{"formula": "niobium vanadium oxide (NbVO4)", "sg": "Pmn2_1", "case": "uniaxially strained by +1.5% along [010]", "xc": "PBEsol", "mean atomic volume [Å³/atom]": 10.9}
{"formula": "4H-silicon carbide", "case": "+1% (11-20) biaxial strain", "xc": "PBE", "mean atomic volume [Å³/atom]": 10.7, "observed": "unstrained SiC (R3m): volume = 10.33 Å³/atom (diffraction)"}
{"formula": "copper tin oxide (CuSnO2)", "sg": "P4/nmm", "xc": "LDA", "mean atomic volume [Å³/atom]": 13.8}
{"formula": "As1 Eu1 P1 Pd2", "sg": "P4mm", "xc": "PBE", "mean atomic volume [Å³/atom]": 18.7}
{"formula": "C1 Ge2 Si4 Sn1", "sg": "P3m1", "case": "ordered, space group P3m1, 8% unlike pairs", "xc": "PBE", "mean atomic volume [Å³/atom]": 20.2}
{"formula": "tin zinc hafnium oxide (SnZn3Hf4O12)", "sg": "Im-3", "xc": "MACE-MPA-0 (machine-learned potential)", "mean atomic volume [Å³/atom]": 12.2}
{"formula": "antiperovskite Ca3NBi", "sg": "Pm-3m", "xc": "PBE", "mean atomic volume [Å³/atom]": 23.8, "observed": "volume = 23.36 Å³/atom (diffraction)"}
{"formula": "scheelite-type CaMoO4", "sg": "I41/a", "case": "-1.5% biaxial strain in the (001) plane", "xc": "PBEsol", "mean atomic volume [Å³/atom]": 12.5, "observed": "unstrained CaMoO4 (I41/a): volume = 12.98 Å³/atom (diffraction)"}